Computed values

Within r2SCAN+rVV10, BaCu4As2 (R-3m) is found to have an E_form of -0.4 eV atom⁻¹.

TlLaI (R-3m) was studied in HSE06+D3, where its E_form equals -1.1 eV atom⁻¹.

Ti2CN (R-3m, no. 166) was studied in r²SCAN, where its E_form equals -1.5 eV atom⁻¹.

Within r2SCAN+rVV10, In2BaSb4 (Pnma, no. 62) is found to have a K0 of 38 GPa.

Within r²SCAN, Ga16Ir7Sc6 (Fm-3m, no. 225) is found to have a K0 of 145 GPa.

Within r²SCAN, Mn5ZnGa4 (P4/mmm) is found to have a shear modulus of 58 GPa and a Young's modulus of 144 GPa.

Al4Ga2O9 (C2/m, no. 12) was studied in r2SCAN with independent particles and HSE06's gap, at 589 nm, where its optical birefringence at λ = 589 nm (provided ħω is below the direct bandgap) equals 0.016 and its real part of the refractive index at 589 nm (provided the direct gap exceeds the photon energy) equals 1.75.

Within HSE, TiCuTlS3 (P21/m, no. 11) is found to have a computed bandgap energy of 1.0 eV.

Ir4PrSr (F-43m, no. 216) was studied in linear response in r2SCAN, where its λep equals 2.13.

Ir2PdF9 (P321, no. 150) was studied in HSE, where its computed smallest direct gap equals 0.54 eV.

Within r²SCAN, rhombohedral BiFeO3 (R3c) (remark: without scattering by spins) is found to have a BTE-calculated LTC along the a axis at room temperature using r2SCAN of 3.55 W/(m K), a b-axis lattice thermal conductivity at room temperature from the Boltzmann transport equation with r2SCAN of 3.55 W/(m K), a κL along c at room temperature (r2SCAN-BTE) of 3.40 W/(m K), a r2SCAN-BTE orientationally averaged lattice thermal conductivity at room temperature in the isotopically pure limit of 3.50 W/(m K) and a max. principal κL (300 K, BTE, r2SCAN) of 3.55 W/(m K). In experiments on it, the thermal conductivity is 2.17 W/(m K) (295 K, optothermal Raman thermometry).

Within HSE, Cu2SnSe2S (Cc) is found to have a cell volume per atom of 22 Å³/atom.